Calculated properties

AuTaS2 [P-6m2, hexagonal] by r²SCAN => cell volume per atom 19 A^3/atom
La24ScTi7O48 [Cm] by r2SCAN+U => cell volume per atom 16 A^3/atom
Zr2ZnSb3 [P-4m2, tetragonal] by r²SCAN => cell volume per atom 23 A^3/atom
Ag3NbSe4 [P-43m, cubic] by r²SCAN => cell volume per atom 30 A^3/atom
La12Bi3NbO28 [C2/m, monoclinic] by r2SCANh => cell volume per atom 16 A^3/atom
CdSb2O6 [P-31m, trigonal] by r²SCAN => cell volume per atom 13 A^3/atom
Y3Ni6Ga2 [Im-3m, cubic] by r²SCAN => cell volume per atom 16 A^3/atom
Pd4Au3 [Immm, orthorhombic] by r²SCAN => cell volume per atom 16 A^3/atom
KFeAs2O7 [P-1, triclinic] by r2SCAN+rVV10 => cell volume per atom 14 A^3/atom
HgInGaS4 [I-4, tetragonal] by r²SCAN => cell volume per atom 25 A^3/atom
HfZrSeS5 [Pm, monoclinic] by optB86b-vdW => cell volume per atom 21 A^3/atom
L21 Ni2HfGa by r²SCAN => cell volume per atom 14 A^3/atom; vs experimental value: volume 13.81 Å³/atom (diffraction)
Sc3VO6 [Ibca, orthorhombic] by r2SCAN+U => cell volume per atom 12 A^3/atom
Bi11SnF36 [C2, monoclinic] by r2SCAN0 => cell volume per atom 13 A^3/atom
Er2CuGe6 [Amm2, orthorhombic] by r²SCAN => cell volume per atom 19 A^3/atom
Ca2Pd2Ga [C2/c] by r²SCAN => cell volume per atom 21 A^3/atom